{"compound": "InSn₂Cu₇Ag₂", "space_group": "P3m1", "method": "SevenNet-l3i5 (machine-learned potential)", "ΔE_f [eV/atom]": 0.05}
{"compound": "TaSbV₂O₁₀", "space_group": "P4", "method": "SevenNet-l3i5 (machine-learned potential)", "remark": "doubtful; without LO-TO splitting", "ω_max(Γ) [cm⁻¹]": 951}
{"compound": "MnS2", "space_group": "Pa-3", "system": "no spin", "method": "GGA-PBEsol", "cell parameter a [Å]": 5.418, "crystallographic density D_x [g/cm3]": 4.973, "mean nearest-neighbour distance [Å]": 2.251, "observed": "MnS2 (hauerite, Pa-3): density = 3.46 g/cm³ (from specific gravity)"}
{"compound": "InSb-I", "system": "+1% uniaxial deformation along [111], cell otherwise fixed", "method": "PBE+D3", "remark": "without LO-TO splitting", "ω_max(Γ) [cm⁻¹]": 168, "observed": "unstrained InSb (zincblende, F-43m): highest zone-centre phonon = 179.6 cm⁻¹ (300 K, polarized micro-Raman)"}
{"compound": "rutile FeF₂", "space_group": "P4₂/mnm", "method": "WC", "largest local spin magnetic moment μ_spin [μB]": 3.764, "observed": "ordered moment = 3.93 μB (rutile, single crystal, for Fe, high-energy nonresonant magnetic x-ray diffraction)"}
{"compound": "Co₃Ti₃SiGe₂", "space_group": "P6̄2m", "method": "PET-OMat-S (machine-learned potential)", "ΔE_f [eV/atom]": -0.67}
{"compound": "L12 FePd₃", "space_group": "Pm3̄m", "method": "GGA-PBEsol", "magnetic moment [Bohr magnetons per atom]": 1.08, "observed": "saturation moment per atom = 1.09 μB (Cu3Au type, 0 K, ordered state)"}
{"compound": "BiAgS₂", "space_group": "R3̄m", "method": "vdW-DF-cx", "mean atomic volume [Å3/atom]": 21.9, "observed": "BiAgS2 (P-3m1): volume = 22.79 Å³/atom (diffraction)"}
{"compound": "Ge3Si5C5Sn3", "space_group": "P3m1", "system": "+1% uniaxial strain along [1-100]", "method": "rev-vdW-DF2", "avg. transverse strain ε_T [%]": -0.268}
{"compound": "Ga₆In₂Se₅S₃", "space_group": "P3m1", "system": "at 0.5 gigapascals", "method": "PET-OMat-S+D3(BJ) (machine-learned potential)", "mean atomic volume [Å3/atom]": 24.1}
{"compound": "InGa3Te4", "space_group": "P3m1", "system": "-2% uniaxial strain along [1-100]", "method": "MACE-MPA-0+D3(BJ) (machine-learned potential)", "mean atomic volume [Å3/atom]": 30.1}
{"compound": "MnRu3Pt2Pd2", "space_group": "Pmmm", "method": "LAK", "remark": "not the ground state; doubtful", "density of states within about 0.2 eV of the Fermi energy [states/eV per atom]": 0.903, "spin polarization near the Fermi level [%]": 41.85, "largest local spin magnetic moment μ_spin [μB]": 3.535}
{"compound": "Al₃ScZn₂O₈", "space_group": "R3̄m", "method": "SevenNet-0 (machine-learned potential)", "stiffness matrix element C44 [GPa]": 68.97}
{"compound": "Sn₂SbS₂I₃", "space_group": "Cmc2₁", "method": "rev-vdW-DF2", "calculated band gap [eV]": 0.67, "observed": "Sn2SbS2I3 (orthorhombic, Cmcm): band gap = 1.65 eV"}
{"compound": "AlGa₃PAs₃", "space_group": "Amm2", "system": "uniaxial strain ∥ [010]: +0.8%", "method": "GFN1-xTB (tight binding)", "mean atomic volume [Å3/atom]": 23.1}
{"compound": "AlBN₂", "space_group": "P6̄m2", "system": "at 2 gigapascals", "method": "LDA", "relative permittivity ε_r (electronic contribution, averaged over directions)": 4.935}
{"compound": "In₂NP", "space_group": "P6̄m2", "method": "LDA", "average Fermi velocity [10⁵ m/s]": 2.325}
{"compound": "Se₂MoO₉", "space_group": "Cmmm", "method": "PET-OMat-S (machine-learned potential)", "mean atomic volume [Å3/atom]": 13.4}
{"compound": "GaBP2", "space_group": "P-4m2", "method": "GGA-PBEsol", "mean atomic volume [Å3/atom]": 15.5}
{"compound": "cubic BiLi₃", "method": "PET-OMat-S (machine-learned potential)", "G_H [GPa]": 19.58, "E_VRH [GPa]": 47.41, "stiffness matrix element C11 [GPa]": 36.47, "stiffness matrix element C12 [GPa]": 22.71, "stiffness matrix element C44 [GPa]": 38.12}
{"compound": "TaAlO₄", "space_group": "P4̄m2", "method": "GGA-PBE", "remark": "doubtful: it includes the strain energy of another functional's geometry", "ΔE_f [eV/atom]": -2.84}
{"compound": "TiGe₂TaO₆", "space_group": "Fm3̄m", "method": "GGA-PBE", "remark": "doubtful: it includes the strain energy of another functional's geometry", "ΔE_f [eV/atom]": -1.96}
{"compound": "TlInTi2S6", "space_group": "Pmm2", "method": "PET-OMat-S (machine-learned potential)", "remark": "doubtful: it relaxed to a cell whose proportions differ from the given one's by over 8%", "ΔE_f [eV/atom]": -0.75}
{"compound": "ReMoS₄", "system": "2D sheet, +1.5% in-plane biaxial strain", "method": "GGA-PBEsol", "mean nearest-neighbour distance [Å]": 2.379, "separation of the outermost nuclei along the surface normal [Å]": 3.230, "minimum distance from S to its nearest neighbors [Å]": 2.363, "longest S–neighbour distance in the first coordination sphere [Å]": 2.448}